vdW-DF2 predicts that C15 Bi₂Rb has a volume of 41.2 Å³ per atom. PBE0 predicts that zinc-blende MnS has a computed band gap of 4.22 eV. CAM-B3LYP predicts that Zn₂MoO₇Te (#4) (r2SCAN-optimized structure) has a computed band gap of 7.88 eV. PBE0 predicts that YNaTe₄O₁₀ (#133) has a formation energy of -1.58 eV per atom. r2SCAN+D4 predicts that α-CsCl (Pm-3m) has a static dielectric constant of 7.2. In experiments on it, the static permittivity is 7.2 (table mostly at 300 K). vdW-DF3-opt2 gives AlPrO₃ (#167) a volume of 10.8 Å³ per atom. Measurements on it find a volume of 10.78 Å³/atom (diffraction). HSE06 predicts that NaB₃O₅ (#14) has a volume of 11.1 Å³ per atom. Measurements on NaB3O5 (P21/c) find a volume of 11.12 Å³/atom (diffraction). BLYP predicts that C15 V₂Hf has a spin moment of V of 0.00 μB. MS2 predicts that RuSe₂ (#205) has a formation energy of -0.53 eV per atom. In experiments on it, the formation enthalpy is -162.1 kJ/mol (298.15 K, static decomposition pressures). BLYP gives CuBiOSe (#129) an elastic constant C33 of 81.2 GPa, an elastic constant C44 of 2.3 GPa and an elastic constant C66 of 28.8 GPa. r2SCAN+D3 gives Rh₃Ce (#221) a formation energy of -0.65 eV per atom. LAK gives CdMoTeO6 (P-421m) a volume of 14.5 Å³ per atom. Measurements on it find a volume of 14.05 Å³/atom (diffraction). G0W0@r2SCAN predicts that NaCl (r2SCAN-optimized structure) has a computed least direct gap of 8.71 eV. As measured, NaCl (Fm-3m) has a band gap of 8.5 eV (rock-salt, approximate). r2SCAN+D4 gives calcite-type FeCO₃ an elastic constant C33 of 149 GPa, an elastic constant C44 of 42.5 GPa and an elastic constant C66 of 55.2 GPa. In the lab, it shows a C33 of 125 GPa (by Brillouin spectroscopy), a C44 of 41 GPa (by Brillouin spectroscopy) and a C66 of 59 GPa (give or take 3, by Brillouin spectroscopy). PET-MAD (a learned potential that was trained on r2SCAN), at its own relaxed structure and not DFT's gives CsCl-type TlBr (Pm-3m) a formation energy of -0.99 eV per atom. In experiments on it, the formation enthalpy is -173.2 kJ/mol, or -0.8975 eV/atom (298.15 K). SCAN predicts that LiSn2As2 (R-3m) has a formation energy of -0.27 eV per atom. r2SCAN gives D019 Al₃La a volume of 22.5 Å³ per atom. r2SCAN+D4 gives chalcopyrite AlCuSe₂ a computed band gap of 1.56 eV. When it is measured, the band gap is 2.67 eV (295 K). r2SCAN gives Hg₃Tl₂S₄ (#15) a lattice constant a of 11.794 Å, a lattice constant b of 6.751 Å, a lattice constant c of 13.316 Å and a cell angle β of 114.00 degrees. r2SCAN gives MnI₂ (#164) a lattice constant a of 4.154 Å and a lattice constant c of 7.133 Å. Experimentally, MnI2 (P-3m1) has a = 4.16, c = 6.82 Å (CdI2 type). r2SCAN+U with independent particles and r2SCAN+U's gap gives bunsenite (NiO) (after r2SCAN+U structural relaxation) an electronic permittivity of 5.34. Experimentally, it has an electronic permittivity of 5.4. CAM-B3LYP predicts that Ga4SnS7 (Pc) (on the r2SCAN structure) has a computed least direct gap of 6.17 eV. Experimentally, it has a band gap of 3.1 eV. SCAN gives MnLuO₃ (#185) an elastic constant C33 of 378 GPa, an elastic constant C44 of 107 GPa and an elastic constant C66 of 61.3 GPa. SCAN gives C14 Cr₂Ti a lattice constant a of 4.840 Å and a lattice constant c of 7.766 Å. In experiments on Cr2Ti (P63/mmc), a = 4.9, c = 7.927 Å (hexagonal, high-temperature form).